With HSE06, we obtain for a neutral Rh antisite on the Mn site (Rh_Mn) in Ca₂MnRh₃ (No. 166) (supercell size: 36 atoms, reference: pure elements) (remark: doubtful: it includes the strain energy of another functional's geometry) a formation enthalpy of 0.2 eV. With vdW-DF2, we obtain for In-site Sn (Sn_In) (site 6 of 7) in In₇GaAs₆Sb₂ (No. 6) (1 out of 14) a calculated ε(lowest unoccupied) − ε(highest occupied) of 0.000 eV. Calculations on the (0001) surface of CoCu6 (R-3m) (14.4 Å film) with PBEsol+DMFT yield a long-time d-shell moment in the paramagnet (maximum over sites) of 0.885 μ_B, a largest equal-time local magnetic moment of any d shell of 1.594 μ_B and a ratio of the quasiparticle effective mass to the band mass of 2.289. With vdW-DF-C09, we obtain for a (110)-oriented Ti₂CrCo surface (No. 225) (6.3 Å thick film) (remark: doubtful: it includes the strain energy of another functional's geometry) a surface energy per unit area of 2.9 J m-2. Calculations on the (110) surface of FePd2Zn (P4/mmm) (3.9 Å film) with PBEsol+DMFT yield a long-time d-shell moment in the paramagnet (maximum over sites) of 2.912 μ_B and a largest equal-time local magnetic moment of any d shell of 2.985 μ_B. With BEEF-vdW, we obtain for Fr₂Ni₃Te₄ (No. 69) (remark: doubtful: it includes the strain energy of another functional's geometry) an enthalpy of formation of -0.5 eV/atom. Calculations on the (001) surface of Na2HgF4 (C2/m) (15.3 Å film) with LDA (remark: doubtful: it includes the strain energy of another functional's geometry) yield a surface energy per unit area of 0.4 J m-2. Calculations on Ba substituting for Sr in SrY3Zn4 (P4/mmm) (1 in 4) with r2SCAN yield an a of 5.164 Å, a lattice constant c of 7.256 Å, a doped-site bond distance d_avg, averaged over the 14 nearest neighbours of 3.456 Å and a relative change in mean atomic volume of 0.959 %. Experiment gives undoped Cu2SiS3 (Cc) a band gap of 2.56 eV (powder). Calculations on V substituting for Si in monoclinic Cu2SiS3 (Cc) (1 in 6) with revPBE0 (remark: doubtful) yield a calculated largest energy gap near the Fermi level of 1.391 eV. With PBEsol, we obtain for a (001)-oriented Ru₄Ir₄Ni surface (No. 139) (7.5 Å thick film) a surface energy per unit area of 3.3 J m-2. Calculations on a (001)-oriented AuZn surface (No. 198) (10.0 Å thick film) with vdW-DF3-opt1 yield an electronic density of states near the Fermi level (within about 0.2 eV) of 0.291 states/eV per atom. Calculations on SrRuCuO5 (C2/c) with HSE06 yield an electronic density of states near the Fermi level (within about 0.4 eV) of 0.422 states/eV per atom. With optB88-vdW, we obtain for Ta-site W (W_Ta) (site 2 of 2) in TaSi₂C₃ (No. 8) (1 out of 6) (remark: doubtful: it includes the strain energy of another functional's geometry) an energy of substitution of 1.1 eV. Calculations on N-site C (C_N) (next to 4 Al) in ScAl₃N₄ (No. 38) (1 out of 32) with optB88-vdW yield a M_tot per cell of 0.998 μ_B and a highest spin magnetic moment among all atomic sites of 0.293 μ_B. With r2SCAN, we obtain for a neutral interstitial C atom (Cᵢ) in MnAgZn (No. 129) (supercell size: 24 atoms, reference: pure elements) (remark: doubtful: the cells may be in different spin or electronic states, so their differences needn't come from the stated change) a formation enthalpy of -2.3 eV. Calculations on S-site Cl (Cl_S) (next to 3 Mg and 1 Zn) in Mg₂Zn₃S₅ (No. 44) (1 out of 15) with r2SCAN yield a calculated largest energy gap near the Fermi level of 2.841 eV and a calculated ε(lowest unoccupied) − ε(highest occupied) of 0.000 eV.